Calculated properties

| Crystal | Symmetry | Case | Functional | Remark | Highest-frequency Γ mode without LO–TO splitting [cm^-1] | experiment |
|---|---|---|---|---|---|---|
| Ge₂BiSbS₅ | Cm | - | r2SCAN meta-GGA | without LO-TO splitting | 301 | - |
| TaGa2Al3 | P-4m2 | - | r2SCAN meta-GGA | without LO-TO splitting | 325 | - |
| RbCl₂F | P4/mmm | +0.5% uniaxial strain along [100] | vdW-DF-C09 | without LO-TO splitting | 433 | - |
| rock-salt CdS | Fm3̄m | +0.5% biaxial strain in the (110) plane | HSE06 hybrid DFT | without LO-TO splitting | 128 | CdS (F-43m): highest zone-centre phonon = 246 cm⁻¹ (film, 4.1 nm, 100 K, in situ resonant Raman) |
| InSc₂N₃ | Immm | +1.6% biaxial strain in the (010) plane | GGA-PBEsol | without LO-TO splitting | 540 | - |
| ZnAgCuSiSe₄ | I4̄ | - | GGA-PBEsol | without LO-TO splitting | 392 | - |
| AgPdZn₃ | C2/c | at 2.5 GPa | r2SCAN meta-GGA | without LO-TO splitting | 217 | - |
| Li₂RbCs₃P₂ | Pm | - | r2SCAN meta-GGA | without LO-TO splitting | 507 | - |
| GeSi₇C₈ | F4̄3m | - | GFN1-xTB (tight binding) | without LO-TO splitting | 722 | - |
| NbTaHf₂C₄ | I4/mmm | - | PET-OMat-S (machine-learned potential) | without LO-TO splitting | 659 | - |
| Ta3Mg | P4/mmm | - | r2SCAN meta-GGA | without LO-TO splitting | 284 | - |
| W₂N | R3̄m | at 8 GPa | GGA-PBEsol | without LO-TO splitting | 665 | - |
| rock-salt GaP | - | - | GGA-PBEsol | without LO-TO splitting | 161 | GaP (zinc blende, F-43m): highest zone-centre phonon = 367 cm⁻¹ (Raman spectroscopy) |
| MoPt | Pmma | - | PET-OMAD-S (machine-learned potential) | without LO-TO splitting | 220 | - |
| SnMoS₂Se₂ | Pm | - | rev-vdW-DF2 | without LO-TO splitting | 373 | - |
| Al₃BPAsSb₂ | Amm2 | - | PBEsol+D3(BJ)-ATM | without LO-TO splitting | 535 | - |
| monoclinic MoZnO₄ | - | +1.5% uniaxial strain along [001] | GGA-PBEsol | without LO-TO splitting | 858 | unstrained MoZnO4 (P2/c): highest zone-centre phonon = 878 cm⁻¹ (powder, FT-Raman) |
| CdIn2PbO6 | R3 | - | SevenNet-l3i5 (machine-learned potential) | without LO-TO splitting | 533 | - |
| AgLaSi | I4₁md | +2.4% biaxial strain in the (001) plane, other dimensions held | PET-MAD-S 1.6 (machine-learned potential) | without LO-TO splitting | 275 | - |
| KIF2 | P63/mmc | -1.5% biaxial strain in the (10-10) plane | WC | without LO-TO splitting | 473 | - |
| Al₂MgGeN₄ | I4̄2m | - | PET-MAD-S 1.6 (machine-learned potential) | without LO-TO splitting | 735 | - |
| Cu₄TeSe₅ | I4/m | - | GGA-PBEsol | without LO-TO splitting | 215 | - |
| SnPd₂Ca₂ | Immm | - | HSE06 hybrid DFT | without LO-TO splitting | 194 | - |
| AlAgLaSi₂ | I4mm | - | GGA-PBEsol | without LO-TO splitting | 341 | - |